wurtzite ZnS (space group P63mc) | AM05 | cell volume per atom: 19.4 Å³/atom; vs measured: volume = 19.81 Å³/atom (diffraction)
Al1 F6 Ga1 (space group R-3) | PET-OMAD-S (machine-learned potential) | cell volume per atom: 11.4 Å³/atom
D022 TiAl3, under uniaxial strain of +0.8% in the [001] direction | EAM (force field) (remark: doubtful: it relaxed to a cell whose proportions differ from the given one's by over 8%) | cell volume per atom: 16.7 Å³/atom
Al1 As2 Ga1 (space group R-3m) | PBEsol | cell volume per atom: 18.5 Å³/atom